Computed values

monoclinic Ge1 O8 Si3 (space group P2/m); LDA; electron effective mass m* 0.46 m_e
tetragonal lithium manganese(II) phosphate (space group I-4); SCAN; magnetic moment per atom 0.71 μB per atom
monoclinic Mo1 Sn1 Te4 (space group P2_1/m), at p = 4 GPa; PBE+D3(BJ); volume per atom 24.7 Å³/atom
rutile magnesium difluoride (space group P4_2/mnm), under biaxial strain of -1.2% in the (001) plane; GW (G₀W₀@PBE); calculated energy gap 11.49 eV; vs measured: unstrained MgF2 (P42/mnm): band gap 12.0 eV
monoclinic Hf1 Mo3 N4 (space group C2/m), +1.2% axial strain in the [100] direction; PBEsol; calculated energy gap 0.00 eV
monoclinic Ge4 Ni2 Pd1 Ru1 (space group Pm), under biaxial strain of -2.25% in the (001) plane; PBEsol; volume per atom 13.9 Å³/atom
tetragonal La1 Na1 O1 S1 (space group P4/nmm); LDA+U; electron effective mass m* 0.36 m_e
F8 Ge1 Sn1, sheet; r²SCAN; valence band maximum below the vacuum level 11.23 eV
orthorhombic Hg1 Se2 Te2 Zn3 (space group Pmm2), under biaxial strain of +1% in the (001) plane; r²SCAN; volume per atom 27.4 Å³/atom
monoclinic Ga1 I1 Mn1 S2 (space group P2/m), in the unit cell of MnGaSe2I; PBE+U; magnetic moment per atom 0.00 μB per atom
InVC2 (space group P3m1), +2% uniaxial strain along [0001]; PBE; mean strain normal to the load axis -0.446 %
ZrVP (space group Pnma), -1.5% biaxial strain in the (100) plane; SevenNet-l3i5 (machine-learned potential); volume per atom 15.2 Å³/atom; vs measured: unstrained ZrVP (Pnma): volume 15.39 Å³/atom (diffraction)
cubic Ca2 Fe1 O6 Zr1 (space group Fm-3m); PBE (remark: doubtful); magnetic moment per atom 0.20 μB per atom
Ag3Pb3AuSb (space group Pmm2); PBE; density of states within about 0.2 eV of the Fermi energy 0.349 states/eV per atom
MnP-type PdSn; PBEsol; density of states within about 0.2 eV of the Fermi energy 0.239 states/eV per atom
Br1 Cl1 In2, sheet, +2% equibiaxial in-plane strain; r²SCAN; electron effective mass m* 0.38 m_e
trigonal Ge7 Pb1 (space group P3m1), +3.6% [1-100] uniaxial strain, lateral dimensions fixed; GFN1-xTB (tight binding); density of states within about 0.2 eV of the Fermi energy 0.113 states/eV per atom; E_strain 8.679 meV/atom; applied uniaxial stress (σ > 0 for tension) 2.912 GPa
monoclinic Ga2 In4 P3 Sb3 (space group Cm), under biaxial strain of -0.8% in the (001) plane; PBEsol; unit-cell edge length a 13.97 angstrom; lattice parameter b 4.244 angstrom; lattice parameter c 12.23 angstrom; mass density 5.333 g cm⁻³; average nearest-neighbor distance 2.523 angstrom; shortest Ga–neighbor distance in the first coordination shell 2.380 angstrom
triclinic Co1 Cu1 H4 O4 (space group P-1), +1.6% axial strain in the [100] direction; LDA; magnetic moment per atom 0.30 μB per atom
As4 Br3 P3, sheet, uniaxially strained by +2.4% along a shortest lattice vector; PET-OMat-S (machine-learned potential); E_strain 3.303 meV/atom; in-plane uniaxial stress (+ tensile, − compressive) 0.933 N/m
cubic Au2 Tl1 Y1 (space group Fm-3m), at p = 1.5 GPa; LDA; volume per atom 20.1 Å³/atom
CsCl-type CoFe, under biaxial strain of -2% in the (001) plane; SevenNet-l3i5 (machine-learned potential); volume per atom 11.4 Å³/atom; vs measured: unstrained CoFe (Pm-3m): volume 11.66 Å³/atom (diffraction)
plumbous oxide, sheet, +1.5% equibiaxial in-plane strain; GLLB-SC; reciprocal of the direction-averaged inverse hole effective mass 1.903 m_e
Zr5Fe2B2C5 (space group Cmmm); PBE; largest on-site spin moment 0.000 Bohr magnetons
Mo3Ni (space group Pm-3m); PBE (remark: without LO-TO splitting); ω_max(Γ) 256 1/cm
hexagonal Br2 Cs3 I1 (space group P-6m2); HSE03; calculated minimum direct band gap 4.469 eV
tetragonal Mg1 O2 Sn1 (space group P4mm), at p = 4 GPa; PBEsol+D3 (remark: doubtful: it relaxed to a cell whose proportions differ from the given one's by over 8%); calculated energy gap 0.70 eV
orthorhombic Mg3 O9 Sn1 Zr2 (space group Cmmm), at p = 12 GPa; optB88-vdW (remark: doubtful); reciprocal of the direction-averaged inverse hole effective mass 1.474 m_e
HfWCN (space group P3m1); PBEsol; unit-cell edge length a 2.972 angstrom; lattice parameter c 5.771 angstrom; mass density 14.61 g cm⁻³; average nearest-neighbor distance 2.203 angstrom; shortest W–neighbor distance in the first coordination shell 2.158 angstrom; maximum first-shell W–neighbour separation r_max 2.185 angstrom
orthorhombic iron diboride (space group Pnma); r²SCAN (remark: without LO-TO splitting); ω_max(Γ) 951 1/cm
trigonal Mg1 O2 Zn1 (space group P3m1); PBEsol+U; reciprocal of the direction-averaged inverse hole effective mass 0.818 m_e
Cd3MnTe4 (space group Pmm2); MACE-MPA-0 (machine-learned potential); volume per atom 35.8 Å³/atom